Ba3Ce2(CO3)5F2 (C2/m): theory against experiment

Volume. Calculations give 13.29 Å³/atom with r²SCAN+U. Measurements give 13.35 Å³/atom (diffraction).

Density. Calculations give 4.77 g/cm³ with r²SCAN+U. Experiment gives 4.81 g/cm³ (cebaite-(Ce), monoclinic, calculated from X-ray cell).